Simulation summary

Within vdW-DF, aluminum oxide (Al2O3) (R3m) is found to have an energy relative to the C2/m structure of 85.29 meV/atom.
cobalt silver germanide (CoAgGe2) (Pmn21) was studied in r2SCAN, where its density of states within about 0.2 eV of the Fermi level equals 0.377 states/eV per atom.
CdSiCS (P3m1) (-1.5% strain applied along the [0001] axis) was studied in PBE, where its lowest optical phonon at the zone centre (negative if imaginary) equals 79.51 cm⁻¹.
orthorhombic ZnSiN2 (Pna21) (-3% strain applied along the [010] axis) was studied in vdW-DF-cx, where its calculated band gap equals 3.7 eV.
Within r2SCAN, potassium tantalum niobium oxide (K3Ta2NbO9) (P4/mmm) (under +6.75% shear between [100] and [001]) is found to have a calculated band gap of 1.9 eV.
Within PBE, ordered Si0.5Sn0.5 (Pm-3m) is found to have a volume of 22 Å³/atom.
iron copper silicide (FeCuSi4) (R-3m) was studied in r2SCAN, where its density of states within about 0.2 eV of the Fermi level equals 0.276 states/eV per atom.
CaSrSn2O6 (P4/mmm) was studied in PBEsol, where its formation energy equals -2.2 eV/atom.
cesium lithium bismuth bromide (Cs2LiBiBr6) (Fm-3m) was studied in PBEsol, where its lattice constant a equals 11.05 Å, its density equals 4.725 g/cm³ and its mean distance to the nearest neighbour equals 2.951 Å.
Within PBEsol, manganese iron germanide (MnFeGe4) (I422) is found to have a lattice constant a of 5.846 Å, a lattice constant c of 4.903 Å, a density of 7.955 g/cm³, a mean distance to the nearest neighbour of 2.500 Å, a shortest distance from Ge to its first shell of neighbours of 2.525 Å and a longest distance from Ge to its first shell of neighbours of 3.122 Å.
strontium iron tantalum oxide (Sr2FeTaO6) (P4/mmm) (+0.8% strain applied along the [100] axis) was studied in r2SCAN, where its volume equals 13 Å³/atom. In the lab, unstrained Sr2FeTaO6 (P21/c) shows a volume of 12.57 Å³/atom (diffraction).
Within PBEsol, Nb5C6 (P63/mcm) is found to have a density of 6.913 g/cm³, a mean distance to the nearest neighbour of 2.193 Å, a lattice constant a of 5.465 Å, a lattice constant c of 9.969 Å and a mean distance from the C site to its 5 nearest neighbours of 2.197 Å.
Within r2SCAN, ordered ZnGa0.5In1.5O4 (R-3m) (biaxially strained by +2.4% in the (0001) plane) is found to have a strain normal to the (0001) plane of -1.862 %.
BaIn2P2 (P63/mmc) was studied in r2SCAN (remark: without LO-TO splitting), where its highest zone-center phonon frequency equals 270 cm-1.
MgGeSi2P4 (I-4) was studied in PBE, where its formation energy equals -0.2 eV/atom.
ordered Ga0.5Al0.5Se0.5S0.5 (P3m1) was studied in GW (G0W0@PBE), where its calculated band gap equals 2.1 eV.